Calculated properties

compound & symmetry & system & functional & remark & calculated minimum direct band gap [eV] & lab value \\
\hline
In3AlS6 & Cm & +1.2% shear strain between [100] and [010] & rVV10 & doubtful: the cells may differ in a second way, such as a distortion that only some of them made, so their differences needn't come from the stated change & 1.060 & - \\
Au2Cu2TiS4 & I-42m & - & HSE & - & 2.212 & - \\
RbKNaSb & F-43m & - & PBE0 & - & 1.904 & - \\
HfZrGe2O8 & Cm & at 10 GPa & HSE & - & 6.013 & - \\
Pb$_{3}$CdSe$_{4}$ & C2/m & biaxial ε$_{∥}$ = -1.5%, (010) plane & TASK & - & 1.829 & - \\
LiNbO3-type ZnSnO3 & R3c & +4.5% uniaxial strain along [1-100] & GGA-PBEsol & - & 1.069 & unstrained ZnSnO3 (R3c): band gap = 3.4 eV \\
ZnCN2 & I-42d & - & DD-r²SCANH & - & 6.537 & - \\
Cd2SSe & I-42d & - & HSEsol & - & 1.607 & - \\
CuScS2 & I-42d & on the lattice of CuInS2 & HSE & - & 2.499 & unstrained CuScS2 (P3m1): smallest direct gap = 2.3 eV (optical absorption) \\
MgZnSe$_{2}$ & R3m & biaxial ε$_{∥}$ = -1.5%, (0001) plane & HSE & - & 2.795 & - \\
GaAl$_{2}$As$_{3}$ & I-4m2 & biaxial ε$_{∥}$ = -2.4%, (110) plane & HSE & - & 2.036 & - \\
RbAsTe2 & R3m & - & LMBJ & - & 1.565 & - \\
scheelite-type barium tungstate & I4$_{1}$/a & biaxial ε$_{∥}$ = -3%, (001) plane & evGW0@r²SCAN & - & 7.331 & - \\
Mg3BN3 & P63/mmc & - & DFT-LDA & - & 1.411 & - \\
aluminum monotelluride (AlTe) & R-3m & biaxial ε$_{∥}$ = -1.5%, (0001) plane & evGW0@r²SCAN & - & 3.175 & - \\
YScAlN$_{3}$ & P3m1 & under uniaxial strain of +0.8% in the [1-100] direction & DFT-LDA & - & 1.380 & - \\
GaAlB$_{2}$N$_{4}$ & R3m & P = 5 GPa & DD-r²SCANH & - & 5.764 & - \\
BiSb$_{3}$Te$_{6}$ & Cm & - & HSE06+D3(BJ) & - & 0.477 & BiSb3Te6 (alloy, R-3m): band gap = 0.17 eV (FTIR absorption edge) \\
In$_{4}$SiGe$_{3}$O$_{14}$ & R-3m & - & DD-r²SCANH+SOC & - & 4.201 & - \\
Mg$_{4}$GeSiO$_{8}$ & P3m1 & same cell size and shape as Mg$_{4}$SnSiO$_{8}$ & r²SCAN & - & 4.410 & - \\
HgIn$_{2}$Se$_{2}$Te$_{2}$ & C2 & - & DD-r²SCANH & - & 1.366 & - \\
Mg$_{2}$Zn$_{3}$S$_{3}$Te$_{2}$ & R3m & - & revPBE0 & - & 1.994 & - \\
ScAuGe & F-43m & under uniaxial strain of +1.6% in the [111] direction & r²SCANh & - & 1.226 & - \\
KSc$_{2}$NbO$_{6}$ & R3 & - & DD-RSH-CAM & - & 6.524 & - \\